DFT results

Within SevenNet-0 (machine-learned potential), Cd3HgSe4 [Pm-3m] is found to have a volume of 24.1 Å^3/atom.
Within r2SCAN, Ga2Nb4BC [P-3m1] is found to have a volume of 14.8 Å^3/atom.
Within SOGGA11, Mo3Ir2 [P4/mmm] is found to have a volume of 15.1 Å^3/atom.
Cs2K2CdAsP [R-3m] (R-3m order with 100% unlike pairs) was studied in PET-OMAD-S (machine-learned potential), where its volume equals 40.5 Å^3/atom.
NiCoP [P4/nmm] (under biaxial strain of -3% in the (100) plane) was studied in PBEsol, where its volume equals 10.3 Å^3/atom.
SrO2 [Pnma] was studied in r2SCAN, where its volume equals 17.4 Å^3/atom. As measured, SrO2 (I4/mmm) has a volume of 13.76 Å³/atom (diffraction).
Fe5TiB2 [Immm] was studied in PET-OMat-S (machine-learned potential), where its volume equals 10.5 Å^3/atom.
Within rVV10, VNb3Te8 [P-6m2] is found to have a volume of 27.5 Å^3/atom.
SnCu4GeTe6 [Cm] (uniaxially strained by -0.5% along [010]) was studied in PET-OMat-S (machine-learned potential), where its volume equals 28.4 Å^3/atom.
PbCs2O2 [P-1] was studied in PBEsol, where its volume equals 27.8 Å^3/atom.
Within PBEsol, MgCdS2 [P-4m2] is found to have a volume of 23.6 Å^3/atom.
Al4RhNi2 [R-3m] was studied in PET-OMat-S (machine-learned potential), where its volume equals 13.8 Å^3/atom.